Relaxed structures from a DFT study of Mo on As's site in As2Te3 (C2/m)

They can include metastable forms and reference structures, such as a clean host or a free molecule. Learned potentials proposed many of the starting structures, and made any amorphous part.

A periodic cell (19 As, 1 Mo and 30 Te atoms, charge -1, net moment 2 μB), relaxed in DD-RSH-CAM:
50
Lattice="-0.8559 0 9.9521 7.3066 -10.0542 0.0239 7.3066 10.0542 0.0239" pbc="T T T"
Te 5.481 1.841 0.103
Te 5.474 -2.068 0.263
Te 5.365 6.057 0.295
Te 5.328 -6.103 0.423
Te 12.611 -0.021 0.409
As 10.147 -4.038 1.336
As 2.978 -2.054 1.377
As 10.1 -0.001 1.439
As 3.077 1.876 1.377
As 10.117 4.021 1.505
Te 7.464 -4.124 2.702
Te 7.39 -0.04 2.663
Te 7.404 4.076 2.658
Te 7.658 -8.081 2.771
Te 7.57 8.069 2.827
Te 3.818 4.054 3.339
Te 3.688 -4.086 3.368
Te 10.852 -2.006 3.394
Te 3.822 -0.073 3.365
Te 10.819 2.005 3.458
As 8.3 2.016 4.132
As 8.643 -6.097 4.245
As 8.38 -2.063 4.172
As 1.366 -0.026 4.276
As 8.534 6.057 4.275
As 5.322 2.338 5.515
As 5.084 6.187 5.642
As 5.318 -5.99 5.843
As 12.545 0.068 5.772
As 5.012 -1.81 6.338
Te 9.963 -4.003 6.65
Te 10.076 0.032 6.595
Te 2.934 1.888 6.563
Te 10.132 3.992 6.635
Te 2.424 -2.082 6.658
Te 6.425 0.537 7.116
Te 6.244 4.256 7.069
Te 6.14 8.091 7.226
Te 6.253 -8.052 7.291
Te 6.226 -4.073 7.46
Mo 3.938 -0.229 8.18
As 3.6 4.043 8.52
As 10.818 -1.962 8.554
As 10.806 1.963 8.606
As 3.578 -4.217 8.666
Te 1.49 -0.044 9.514
Te 8.422 -6.115 9.626
Te 8.314 -2.017 9.646
Te 8.306 2.012 9.647
Te 8.338 5.983 9.691

A periodic cell (19 As, 1 Mo and 30 Te atoms, charge -2, net moment 1 μB), relaxed in DD-RSH-CAM:
50
Lattice="-0.8559 0 9.9521 7.3066 -10.0542 0.0239 7.3066 10.0542 0.0239" pbc="T T T"
Te 5.434 -1.897 0.078
Te 5.436 1.895 0.069
Te 5.439 -5.991 0.289
Te 12.701 -0.001 0.285
Te 5.443 5.994 0.282
As 2.973 -1.955 1.291
As 10.175 -0.002 1.335
As 2.978 1.953 1.292
As 10.275 -4.076 1.472
As 10.27 4.076 1.481
Te 7.639 -8.093 2.821
Te 7.582 -4.042 2.761
Te 7.604 -0.003 2.798
Te 7.578 4.043 2.757
Te 7.636 8.091 2.825
Te 3.901 -0.003 3.315
Te 3.819 -3.98 3.39
Te 11.082 -2.024 3.426
Te 11.076 2.025 3.431
Te 3.823 3.981 3.385
As 8.669 -6.104 4.268
As 8.612 -2.047 4.262
As 1.48 -0.001 4.283
As 8.603 2.044 4.256
As 8.666 6.101 4.274
As 4.916 -5.899 5.583
As 4.915 5.903 5.577
As 12.46 0.004 5.666
As 4.934 1.465 6.149
As 4.937 -1.48 6.163
Te 10.031 0.004 6.618
Te 9.839 -4.041 6.699
Te 2.356 -2.004 6.713
Te 2.362 1.999 6.72
Te 9.841 4.043 6.705
Te 6.037 -7.957 7.099
Te 6.041 -3.918 7.083
Te 6.037 3.916 7.065
Te 6.029 7.963 7.099
Te 6.774 0.009 7.614
Mo 3.884 -0.007 8.022
As 10.857 -2.008 8.522
As 10.864 2.014 8.536
As 3.613 4.055 8.549
As 3.603 -4.059 8.552
Te 1.454 -0.002 9.446
Te 8.386 -6.031 9.707
Te 8.324 -2.047 9.733
Te 8.332 2.051 9.739
Te 8.379 6.027 9.708

A periodic cell (19 As, 1 Mo and 30 Te atoms, charge -3), relaxed in DD-RSH-CAM:
50
Lattice="-0.8559 0 9.9521 7.3066 -10.0542 0.0239 7.3066 10.0542 0.0239" pbc="T T T"
Te 5.397 -6.009 0.306
Te 12.657 0.001 0.314
Te 5.4 6.014 0.305
As 3.029 -1.94 1.252
As 10.12 0 1.329
As 3.03 1.946 1.251
As 10.242 -4.067 1.479
As 10.237 4.07 1.48
Te 7.548 -4.067 2.805
Te 7.558 -0.006 2.83
Te 7.543 4.063 2.802
Te 7.668 -8.09 2.855
Te 7.666 8.092 2.851
Te 3.95 -0.002 3.295
Te 3.831 -3.998 3.4
Te 11.036 -2.02 3.423
Te 11.03 2.019 3.424
Te 3.839 3.997 3.405
As 8.684 -6.125 4.304
As 8.572 -2.053 4.271
As 1.535 0.003 4.292
As 8.565 2.05 4.266
As 8.679 6.129 4.301
As 4.897 -5.898 5.567
As 4.897 5.896 5.566
As 12.526 0.002 5.726
As 4.981 -1.476 6.174
As 4.978 1.473 6.177
Te 10.076 -0.001 6.587
Te 9.82 -4.04 6.703
Te 2.356 -1.988 6.695
Te 2.355 1.983 6.693
Te 9.819 4.039 6.702
Te 6.03 -3.991 7.095
Te 6.031 3.989 7.094
Te 6.039 7.94 7.148
Te 6.039 -7.936 7.15
Te 6.825 -0.004 7.576
Mo 3.956 -0.001 7.949
As 3.565 -4.063 8.504
As 10.859 -2.029 8.546
As 3.573 4.065 8.511
As 10.861 2.034 8.551
Te 1.523 0.001 9.398
Te 8.365 -6.05 9.688
Te 8.31 -2.069 9.725
Te 8.309 2.062 9.724
Te 8.361 6.046 9.688
Te 4.608 -1.894 9.961
Te 4.608 1.894 9.96

A periodic cell (19 As, 1 Mo and 30 Te atoms, charge +1), relaxed in DD-RSH-CAM:
50
Lattice="-0.8559 0 9.9521 7.3066 -10.0542 0.0239 7.3066 10.0542 0.0239" pbc="T T T"
Te 5.448 -2.047 0.237
Te 5.464 1.853 0.161
Te 5.403 6.024 0.305
Te 5.305 -6.127 0.395
Te 12.586 0.008 0.368
As 2.937 -2.019 1.338
As 10.161 -4.047 1.354
As 10.095 -0.114 1.448
As 3.073 1.856 1.435
As 10.146 4.126 1.543
Te 7.334 4.068 2.643
Te 7.495 -4.165 2.73
Te 7.364 -0.112 2.67
Te 7.495 8.097 2.804
Te 7.661 -8.106 2.887
Te 3.618 -4.118 3.304
Te 10.879 -1.986 3.383
Te 3.833 -0.169 3.379
Te 10.789 1.992 3.431
Te 3.896 4.027 3.484
As 8.275 1.992 4.115
As 8.386 -2.102 4.192
As 8.395 6.051 4.22
As 8.652 -6.097 4.333
As 1.377 -0.084 4.309
As 5.345 2.431 5.496
As 5.124 6.201 5.655
As 5.347 -6.014 5.826
As 12.617 0.054 5.76
As 5.095 -1.743 6.361
Te 10.122 -0.024 6.544
Te 3.024 1.83 6.626
Te 10.139 4.01 6.571
Te 9.984 -4.017 6.658
Te 2.588 -2.042 6.734
Te 6.269 4.288 7.084
Te 6.194 -8.07 7.345
Te 6.198 8.099 7.251
Te 6.226 -4.085 7.447
Te 6.489 0.567 7.357
Mo 3.999 -0.213 8.23
As 10.72 1.862 8.465
As 3.603 4.064 8.542
As 3.573 -4.25 8.645
As 10.874 -1.985 8.571
Te 8.097 1.816 9.426
Te 1.515 -0.002 9.52
Te 8.448 -6.137 9.704
Te 8.359 -2.096 9.66
Te 8.318 6.002 9.66

A periodic cell (19 As, 1 Mo and 30 Te atoms, charge +1, net moment 2 μB), relaxed in DD-RSH-CAM:
50
Lattice="-0.8559 0 9.9521 7.3066 -10.0542 0.0239 7.3066 10.0542 0.0239" pbc="T T T"
Te 5.463 1.886 0.191
Te 5.478 -2.107 0.29
Te 5.385 6.021 0.28
Te 5.308 -6.129 0.384
Te 12.602 0.001 0.363
As 10.121 -3.996 1.239
As 2.931 -2.018 1.323
As 3.055 1.865 1.449
As 10.115 -0.099 1.454
As 10.167 4.141 1.55
Te 7.404 -0.116 2.707
Te 7.357 4.05 2.69
Te 7.522 -4.191 2.801
Te 7.529 8.086 2.832
Te 7.698 -8.078 2.903
Te 3.619 -4.105 3.321
Te 10.922 -2.013 3.35
Te 3.848 -0.14 3.373
Te 10.824 1.98 3.418
Te 3.952 4.029 3.518
As 8.325 1.97 4.145
As 8.449 -2.107 4.212
As 1.389 -0.062 4.327
As 8.419 6.046 4.263
As 8.686 -6.101 4.394
As 5.176 2.398 5.362
As 5.098 6.149 5.66
As 5.289 -5.994 5.814
As 12.63 0.059 5.774
As 5.072 -1.764 6.256
Te 10.139 -0.028 6.547
Te 2.912 1.86 6.582
Te 10.109 3.99 6.576
Te 9.966 -4.002 6.653
Te 2.58 -2.074 6.699
Te 6.217 4.171 7.034
Te 6.179 8.074 7.259
Te 6.174 -8.023 7.354
Te 6.177 -3.994 7.416
Te 6.581 0.46 7.426
Mo 3.991 -0.174 8.258
As 10.89 -1.972 8.541
As 10.718 1.901 8.479
As 3.614 4.021 8.533
As 3.574 -4.203 8.653
Te 1.501 0.025 9.539
Te 8.087 1.842 9.46
Te 8.333 -2.058 9.628
Te 8.434 -6.138 9.659
Te 8.322 6.008 9.664

A periodic cell (19 As, 1 Mo and 30 Te atoms, charge -3, net moment 2 μB), relaxed in DD-RSH-CAM:
50
Lattice="-0.8559 0 9.9521 7.3066 -10.0542 0.0239 7.3066 10.0542 0.0239" pbc="T T T"
Te 5.436 -1.924 0.096
Te 5.439 1.915 0.085
Te 5.416 -5.996 0.308
Te 5.418 6.01 0.303
Te 12.66 -0.004 0.384
As 2.961 -1.992 1.253
As 2.968 1.984 1.253
As 10.118 -0.002 1.378
As 10.252 -4.102 1.47
As 10.253 4.107 1.481
Te 7.528 -4.089 2.724
Te 7.487 -0.004 2.725
Te 7.527 4.09 2.715
Te 7.611 -8.056 2.791
Te 7.607 8.056 2.803
Te 3.853 -0.003 3.228
Te 3.826 -3.986 3.382
Te 10.962 -2.003 3.443
Te 3.83 3.989 3.37
Te 10.957 2.009 3.45
As 8.492 -2.048 4.201
As 1.436 0 4.192
As 8.483 2.048 4.193
As 8.683 -6.109 4.263
As 8.681 6.104 4.272
As 5.07 -6.011 5.678
As 5.063 6.021 5.67
As 12.516 0.002 5.789
As 4.978 -1.314 6.134
As 4.978 1.275 6.09
Te 10.055 0.007 6.633
Te 9.923 -4.015 6.683
Te 2.379 -2.01 6.702
Te 2.405 2.002 6.713
Te 9.93 4.016 6.689
Te 6.111 4.055 7.047
Te 6.117 -4.058 7.081
Te 6.105 -8.01 7.225
Te 6.086 8.013 7.232
Te 6.776 0.023 7.655
Mo 3.88 -0.014 8.084
As 3.634 -4.067 8.457
As 3.656 4.065 8.461
As 10.847 -2.013 8.582
As 10.863 2.021 8.605
Te 1.434 -0.005 9.455
Te 8.386 -6.007 9.642
Te 8.375 6.001 9.644
Te 8.317 -2.069 9.739
Te 8.336 2.084 9.744

A periodic cell (19 As, 1 Mo and 30 Te atoms, net moment 1 μB), relaxed in DD-RSH-CAM:
50
Lattice="-0.8559 0 9.9521 7.3066 -10.0542 0.0239 7.3066 10.0542 0.0239" pbc="T T T"
Te 5.464 1.856 0.122
Te 5.439 -2.068 0.258
Te 5.383 6.044 0.287
Te 5.306 -6.118 0.407
Te 12.619 0.012 0.389
As 10.141 -4.013 1.313
As 2.933 -2.037 1.367
As 10.11 -0.004 1.442
As 3.061 1.884 1.41
As 10.102 4.044 1.492
Te 7.501 -4.131 2.726
Te 7.411 -0.062 2.67
Te 7.381 4.054 2.66
Te 7.668 -8.081 2.838
Te 7.558 8.088 2.831
Te 3.657 -4.1 3.32
Te 3.844 -0.1 3.349
Te 10.894 -2.005 3.372
Te 10.821 1.997 3.424
Te 3.87 4.046 3.389
As 8.313 2.001 4.14
As 8.424 -2.074 4.179
As 8.488 6.045 4.245
As 8.677 -6.089 4.288
As 1.401 -0.034 4.298
As 5.253 2.355 5.48
As 5.134 6.182 5.663
As 5.315 -5.979 5.84
As 12.57 0.07 5.765
As 5.033 -1.803 6.331
Te 10.003 -4.001 6.64
Te 10.098 0.009 6.577
Te 2.89 1.883 6.564
Te 10.125 3.997 6.589
Te 2.462 -2.063 6.674
Te 6.25 4.22 7.071
Te 6.39 0.519 7.19
Te 6.184 8.108 7.24
Te 6.236 -8.04 7.303
Te 6.219 -4.042 7.471
Mo 3.907 -0.206 8.2
As 10.764 1.943 8.548
As 3.595 4.063 8.525
As 10.854 -1.955 8.568
As 3.575 -4.211 8.683
Te 1.452 -0.014 9.528
Te 8.417 -6.11 9.641
Te 8.344 -2.03 9.635
Te 8.239 1.944 9.578
Te 8.322 5.993 9.674

A periodic cell (19 As, 1 Mo and 30 Te atoms, net moment 3 μB), relaxed in DD-RSH-CAM:
50
Lattice="-0.8559 0 9.9521 7.3066 -10.0542 0.0239 7.3066 10.0542 0.0239" pbc="T T T"
Te 5.449 1.971 0.236
Te 5.425 -1.998 0.274
Te 5.413 6.072 0.316
Te 5.385 -6.061 0.372
Te 12.69 0.02 0.417
As 10.173 -3.898 1.309
As 2.932 -2.058 1.445
As 10.185 0.05 1.422
As 2.955 1.987 1.42
As 10.159 3.988 1.409
Te 7.431 -0.041 2.652
Te 7.431 4.057 2.687
Te 7.52 -4.088 2.756
Te 7.674 -8.034 2.932
Te 7.616 8.051 2.902
Te 3.727 -4.101 3.389
Te 10.941 -1.994 3.419
Te 3.853 -0.037 3.411
Te 10.839 2.006 3.446
Te 3.856 4.056 3.523
As 8.325 2.002 4.149
As 8.447 -2.028 4.181
As 8.58 6.015 4.326
As 8.661 -6.037 4.407
As 1.408 -0.006 4.358
As 5.007 2.188 5.395
As 5.139 -2.094 5.589
As 5.081 6.058 5.636
As 5.239 -6.058 5.746
As 12.587 0.019 5.751
Te 2.716 -2.019 6.629
Te 10.131 0.012 6.626
Te 2.683 1.968 6.63
Te 9.984 -3.972 6.692
Te 10.084 3.98 6.654
Te 6.012 -0.027 7.014
Te 6.165 4.037 7.013
Te 6.211 -4.034 7.17
Te 6.206 8.043 7.192
Te 6.258 -8.048 7.26
Mo 3.629 -0.018 8.429
As 10.926 -1.934 8.53
As 3.624 -4.106 8.591
As 10.913 1.996 8.584
As 3.651 4.101 8.584
Te 8.382 -1.985 9.617
Te 8.38 1.985 9.61
Te 8.435 -6.059 9.687
Te 1.184 0.014 9.748
Te 8.393 6.044 9.661

A periodic cell (19 As, 1 Mo and 30 Te atoms, charge +3), relaxed in DD-RSH-CAM with forces of up to 0.11 eV/Å left:
50
Lattice="-0.8559 0 9.9521 7.3066 -10.0542 0.0239 7.3066 10.0542 0.0239" pbc="T T T"
Te 5.472 -1.954 0.204
Te 5.471 1.959 0.203
Te 5.37 -6.128 0.361
Te 5.383 6.133 0.358
Te 12.651 -0.001 0.462
As 10.135 -3.848 1.378
As 10.107 -0.001 1.432
As 10.122 3.844 1.374
As 3.052 -2.243 1.519
As 3.046 2.256 1.497
Te 7.247 -0.004 2.473
Te 7.369 -4.085 2.634
Te 7.36 4.08 2.63
Te 7.677 -8.055 2.909
Te 7.687 8.049 2.903
Te 3.682 -4.079 3.447
Te 3.682 4.066 3.446
Te 10.691 -2.008 3.491
Te 3.879 -0.008 3.502
Te 10.688 2.005 3.483
As 8.13 -1.997 4.083
As 8.129 1.993 4.08
As 8.479 -6.01 4.362
As 1.425 0 4.418
As 8.474 5.999 4.358
As 5.09 -2.055 5.526
As 5.1 2.055 5.539
As 5.375 -6.079 5.776
As 12.795 0.004 5.82
As 5.379 6.085 5.771
Te 10.273 0.001 6.514
Te 10.164 -3.987 6.627
Te 10.158 3.99 6.637
Te 2.724 -1.949 6.739
Te 2.726 1.948 6.734
Te 6.26 -4.004 7.135
Te 5.965 -0.005 7.09
Te 6.259 4.008 7.138
Te 6.355 -8.053 7.373
Te 6.357 8.058 7.369
As 3.595 -4.222 8.54
As 3.609 4.225 8.538
As 10.948 -1.888 8.57
Mo 3.593 -0.003 8.563
As 10.947 1.887 8.575
Te 8.387 -1.975 9.572
Te 8.382 1.96 9.568
Te 8.42 -6.022 9.7
Te 8.416 6.027 9.711
Te 1.377 -0.007 9.764

A periodic cell (19 As, 1 Mo and 30 Te atoms, charge +3), relaxed in DD-RSH-CAM with forces of up to 0.10 eV/Å left:
50
Lattice="-0.8559 0 9.9521 7.3066 -10.0542 0.0239 7.3066 10.0542 0.0239" pbc="T T T"
Te 5.481 -1.986 0.236
Te 5.477 1.995 0.231
Te 5.376 -6.137 0.366
Te 5.386 6.14 0.36
Te 12.655 0 0.462
As 10.135 -3.873 1.385
As 10.11 -0.002 1.421
As 10.122 3.869 1.379
As 3.031 -2.201 1.488
As 3.027 2.214 1.466
Te 7.239 -0.004 2.473
Te 7.366 -4.093 2.639
Te 7.358 4.086 2.633
Te 7.662 -8.072 2.924
Te 7.675 8.065 2.913
Te 3.696 -4.095 3.437
Te 3.698 4.076 3.438
Te 10.682 -2.005 3.5
Te 3.888 -0.008 3.51
Te 10.679 2.004 3.487
As 8.123 -2.003 4.079
As 8.123 1.999 4.075
As 8.498 6.005 4.348
As 8.504 -6.016 4.354
As 1.427 0 4.427
As 5.077 -2.041 5.513
As 5.083 2.043 5.527
As 5.373 -6.077 5.778
As 12.801 0.005 5.809
As 5.377 6.084 5.773
Te 10.279 0.004 6.499
Te 10.171 -3.979 6.629
Te 10.166 3.988 6.643
Te 2.718 -1.967 6.73
Te 2.717 1.964 6.726
Te 5.981 -0.005 7.068
Te 6.245 -4.006 7.154
Te 6.241 4.009 7.157
Te 6.349 -8.061 7.366
Te 6.351 8.067 7.362
As 3.629 -4.212 8.545
Mo 3.614 -0.007 8.538
As 3.641 4.216 8.537
As 10.948 -1.905 8.566
As 10.947 1.903 8.571
Te 8.39 -1.986 9.576
Te 8.386 1.967 9.572
Te 8.427 -6.032 9.7
Te 8.422 6.042 9.706
Te 1.31 -0.008 9.818

A periodic cell (20 As and 30 Te atoms), relaxed in HSE06:
50
Lattice="-0.8559 0 9.9521 7.3066 -10.0542 0.0239 7.3066 10.0542 0.0239" pbc="T T T"
Te 5.413 -2.05 0.322
Te 5.454 1.995 0.256
Te 5.401 6.057 0.321
Te 5.359 -6.034 0.387
Te 12.687 0.043 0.418
As 10.199 -3.909 1.345
As 2.971 1.936 1.349
As 2.92 -2.011 1.386
As 10.163 4.057 1.429
As 10.202 0.077 1.46
Te 7.48 -0.024 2.706
Te 7.469 4.055 2.75
Te 7.606 -4.098 2.831
Te 7.563 8.078 2.827
Te 7.635 -8.036 2.885
Te 3.665 -4.067 3.379
Te 10.982 -1.973 3.397
Te 3.797 -0.043 3.357
Te 10.889 2.007 3.425
Te 3.874 4.026 3.493
As 8.52 -2.008 4.214
As 8.411 2.004 4.191
As 8.525 6.041 4.245
As 8.692 -6.054 4.332
As 1.365 -0.001 4.287
As 4.991 2.209 5.505
As 5.135 6.101 5.68
As 5.281 -6.037 5.812
As 5.259 -2.039 5.759
As 12.547 0.043 5.81
Te 2.792 -2.054 6.603
Te 2.661 2.011 6.626
Te 10.116 3.994 6.629
Te 10.027 -3.974 6.677
Te 10.087 0.014 6.665
Te 6.172 4.069 7.042
Te 6.165 0.033 7.106
Te 6.215 8.077 7.217
Te 6.25 -8.044 7.302
Te 6.253 -4.043 7.285
As 3.713 0.007 8.474
As 3.591 -4.032 8.58
As 10.899 -1.926 8.579
As 10.868 2.045 8.629
As 3.598 4.097 8.565
Te 8.362 2.013 9.647
Te 8.433 -6.038 9.69
Te 8.388 -2.002 9.659
Te 1.146 0.008 9.665
Te 8.391 6.042 9.65

A periodic cell (20 As and 30 Te atoms), relaxed in DD-RSH-CAM:
50
Lattice="-0.8559 0 9.9521 7.3066 -10.0542 0.0239 7.3066 10.0542 0.0239" pbc="T T T"
Te 5.372 -6.04 0.296
Te 5.384 -2.019 0.309
Te 12.648 0.001 0.301
Te 5.385 2.022 0.308
Te 5.374 6.043 0.292
As 10.113 0.001 1.347
As 10.181 -4.042 1.42
As 2.862 -1.996 1.377
As 2.862 1.998 1.375
As 10.179 4.044 1.423
Te 7.558 -8.046 2.808
Te 7.562 -4.032 2.809
Te 7.547 -0.001 2.814
Te 7.559 4.033 2.809
Te 7.557 8.048 2.809
Te 3.742 -4.016 3.357
Te 11.051 -2.01 3.378
Te 3.737 0 3.355
Te 11.048 2.01 3.378
Te 3.745 4.016 3.356
As 8.603 -6.03 4.288
As 8.604 -2.013 4.278
As 1.289 0.001 4.256
As 8.599 2.01 4.277
As 8.6 6.031 4.289
As 5.027 -6.047 5.623
As 12.336 0.003 5.643
As 5.024 6.051 5.618
As 5.14 -2.018 5.694
As 5.14 2.02 5.693
Te 9.909 -4.034 6.626
Te 2.688 -2.004 6.598
Te 9.911 0.002 6.615
Te 2.688 2.005 6.598
Te 9.911 4.036 6.627
Te 6.104 -8.045 7.085
Te 6.139 -4.057 7.127
Te 6.138 4.06 7.124
Te 6.103 8.047 7.083
Te 6.178 0.001 7.186
As 3.557 -4.018 8.542
As 3.56 4.019 8.541
As 10.849 -2.009 8.552
As 3.584 0 8.552
As 10.849 2.013 8.556
Te 1.053 0 9.619
Te 8.353 -6.043 9.659
Te 8.328 -2.026 9.654
Te 8.327 2.026 9.655
Te 8.351 6.042 9.661

A periodic cell (19 As, 1 Mo and 30 Te atoms, charge +1, net moment 2 μB), relaxed in HSE06 with forces of up to 0.11 eV/Å left:
50
Lattice="-0.8559 0 9.9521 7.3066 -10.0542 0.0239 7.3066 10.0542 0.0239" pbc="T T T"
Te 5.453 1.879 0.178
Te 5.455 -2.104 0.278
Te 12.585 0.002 0.348
Te 5.378 6.017 0.271
Te 5.286 -6.121 0.372
As 10.139 -4.003 1.226
As 2.939 -2.02 1.31
As 3.064 1.848 1.425
As 10.126 -0.111 1.454
As 10.179 4.159 1.55
Te 7.422 -0.113 2.712
Te 7.364 4.048 2.719
Te 7.544 -4.193 2.818
Te 7.53 8.083 2.839
Te 7.684 -8.088 2.908
Te 3.618 -4.111 3.319
Te 10.926 -2.003 3.344
Te 3.832 -0.137 3.355
Te 10.825 1.973 3.392
Te 3.926 4.035 3.522
As 8.347 1.968 4.143
As 8.467 -2.1 4.203
As 8.427 6.041 4.246
As 1.391 -0.064 4.307
As 8.681 -6.118 4.38
As 5.146 2.445 5.346
As 5.106 6.179 5.68
As 5.273 -6 5.834
As 12.61 0.063 5.776
As 5.078 -1.768 6.292
Te 10.131 -0.034 6.556
Te 2.936 1.843 6.604
Te 10.1 3.993 6.589
Te 9.986 -4.006 6.657
Te 2.599 -2.059 6.703
Te 6.207 4.187 7.007
Te 6.159 -8.031 7.349
Te 6.166 8.096 7.263
Te 6.162 -4.01 7.419
Te 6.607 0.473 7.46
Mo 4.024 -0.188 8.256
As 10.875 -1.974 8.548
As 10.695 1.889 8.476
As 3.609 4.027 8.538
As 3.559 -4.2 8.66
Te 1.505 0.008 9.531
Te 8.093 1.833 9.473
Te 8.34 -2.072 9.634
Te 8.447 -6.131 9.663
Te 8.329 6.015 9.677

A periodic cell (19 As, 1 Mo and 30 Te atoms, charge -2, net moment 1 μB), relaxed in HSE06:
50
Lattice="-0.8559 0 9.9521 7.3066 -10.0542 0.0239 7.3066 10.0542 0.0239" pbc="T T T"
Te 5.418 -1.9 0.076
Te 5.42 1.898 0.07
Te 5.418 -5.987 0.278
Te 12.692 -0.002 0.271
Te 5.421 5.99 0.27
As 2.981 -1.949 1.282
As 10.187 -0.002 1.325
As 2.984 1.948 1.281
As 10.278 -4.08 1.469
As 10.274 4.08 1.478
Te 7.635 -8.086 2.825
Te 7.589 -4.042 2.776
Te 7.604 -0.002 2.799
Te 7.585 4.042 2.773
Te 7.631 8.085 2.83
Te 3.881 -0.002 3.295
Te 3.805 -3.981 3.39
Te 11.079 -2.024 3.424
Te 11.074 2.027 3.428
Te 3.809 3.982 3.385
As 8.62 -2.04 4.244
As 8.612 2.037 4.24
As 8.666 -6.102 4.251
As 1.471 -0.001 4.256
As 8.663 6.1 4.256
As 4.931 -5.899 5.614
As 4.93 5.904 5.608
As 12.461 0.004 5.683
As 4.938 -1.486 6.172
As 4.937 1.47 6.159
Te 10.043 0.003 6.62
Te 9.858 -4.043 6.693
Te 2.366 -2.007 6.713
Te 2.373 2.002 6.719
Te 9.86 4.044 6.7
Te 6.038 -7.961 7.1
Te 6.032 -3.913 7.092
Te 6.028 3.911 7.074
Te 6.032 7.968 7.1
Te 6.775 0.008 7.619
Mo 3.89 -0.006 8.006
As 10.85 -2.012 8.516
As 10.856 2.019 8.531
As 3.58 -4.055 8.554
As 3.591 4.051 8.551
Te 1.465 -0.002 9.459
Te 8.387 -6.032 9.723
Te 8.345 -2.05 9.743
Te 8.352 2.053 9.748
Te 8.381 6.028 9.725

A periodic cell (19 As, 1 Mo and 30 Te atoms, charge -2, net moment 1 μB), relaxed in DD-RSH-CAM with forces of up to 0.14 eV/Å left:
50
Lattice="-0.8559 0 9.9521 7.3066 -10.0542 0.0239 7.3066 10.0542 0.0239" pbc="T T T"
Te 5.438 -1.896 0.09
Te 5.44 1.894 0.083
Te 5.434 -5.99 0.309
Te 12.697 -0.002 0.322
Te 5.437 5.994 0.302
As 2.968 -1.96 1.284
As 2.972 1.959 1.284
As 10.169 -0.001 1.353
As 10.268 -4.071 1.476
As 10.264 4.072 1.483
Te 7.537 -4.042 2.73
Te 7.533 4.043 2.727
Te 7.603 -8.083 2.797
Te 7.548 -0.002 2.767
Te 7.6 8.081 2.801
Te 3.852 -0.002 3.315
Te 3.781 -3.991 3.399
Te 11.026 -2.02 3.444
Te 11.022 2.021 3.446
Te 3.785 3.992 3.394
As 8.618 -6.094 4.241
As 8.544 -2.041 4.228
As 1.422 -0.001 4.244
As 8.538 2.039 4.224
As 8.616 6.092 4.245
As 4.984 -5.906 5.626
As 4.982 5.911 5.62
As 12.534 0.004 5.727
As 4.971 1.461 6.144
As 4.972 -1.475 6.157
Te 10.086 0.004 6.613
Te 9.889 -4.037 6.692
Te 2.393 -2.013 6.697
Te 2.4 2.008 6.702
Te 9.892 4.038 6.698
Te 6.087 -7.95 7.142
Te 6.077 -3.913 7.093
Te 6.072 3.911 7.076
Te 6.08 7.955 7.142
Te 6.809 0.007 7.618
Mo 3.916 -0.006 8.017
As 3.599 -4.06 8.543
As 10.861 -2.009 8.538
As 10.868 2.015 8.55
As 3.607 4.057 8.541
Te 1.474 -0.002 9.432
Te 8.384 -6.027 9.692
Te 8.333 -2.05 9.725
Te 8.341 2.053 9.729
Te 8.379 6.023 9.693
